With PET-OMat-S (machine-learned potential), we obtain for Lu2SSe2 in Immm, orthorhombic a V/N of 26.2 Å³/atom.
Calculations on 6R-TaSe2 in R3m (-0.5% uniaxial strain along [11-20]) with rVV10 yield a density of electronic states g(E) within roughly 0.2 eV on either side of the Fermi level of 0.664 states/eV per atom, a total energy per atom referenced to zero strain of 0.228 meV per atom and a σ (uniaxial, tension positive) of -0.621 GPa.
With HSE06, we obtain for Ag3AuIn5Sn3 in Cm, monoclinic a V/N of 24.7 Å³/atom.
With PET-OMat-S (machine-learned potential), we obtain for PtCo3 in Pm-3m a longitudinal sound speed in the polycrystalline material of 4.455 km s⁻¹, a polycrystalline transverse sound velocity of 2.815 km s⁻¹ and a Debye temperature from elastic constants of 400.8 K.
Calculations on MgGeO3 in Pbca, orthorhombic (-2.25% equibiaxial strain in (001), other strain components zero) with r²SCAN yield a lowest Γ-point phonon frequency excluding acoustic modes (imaginary reported as negative) of 56.23 cm^-1.
With HSE06, we obtain for CsRb2ReO4 in I-42m, tetragonal an E_f of -1.63 eV per atom.
Calculations on C14H10Cl4FeO2S7 in P-1, triclinic (at 4 gigapascals) with rVV10 (remark: doubtful: the cell isn't fully relaxed) yield a V/N of 12.0 Å³/atom. When C14H10Cl4FeO2S7 (P-1) at ambient pressure is measured, the volume is 14.71 Å³/atom (296 K, diffraction).
With vdW-DF2, we obtain for TiPt7 in I4/mmm (+0.5% biaxial strain in the (001) plane) a density of electronic states g(E) within roughly 0.2 eV on either side of the Fermi level of 0.933 states/eV per atom.
With HSE06+BSE, we obtain for C10H16O5 in P1, triclinic (at 0.5 gigapascals) a binding energy of the lowest zero-momentum exciton of 1.695 eV, a first bright exciton energy E_X of 6.031 eV and a refractive index at 589 nm including excitonic effects of 1.683.
With rev-vdW-DF2, we obtain for B4N2PSb in Cm, monoclinic ((100) biaxial strain, ε = -3%) a V/N of 11.0 Å³/atom.
Calculations on Y2Si2O7 in P2_1/m, monoclinic ((001) biaxial strain, ε = +1%) with HSE06 yield a computed E_g of 7.03 eV.
Calculations on Y4Co3Zn in Pmm2 (+1% biaxial strain in the (010) plane) with r²SCAN (remark: doubtful: it relaxed to a cell whose proportions differ from the given one's by over 8%) yield a total magnetic moment per atom of 0.22 μ_B/atom.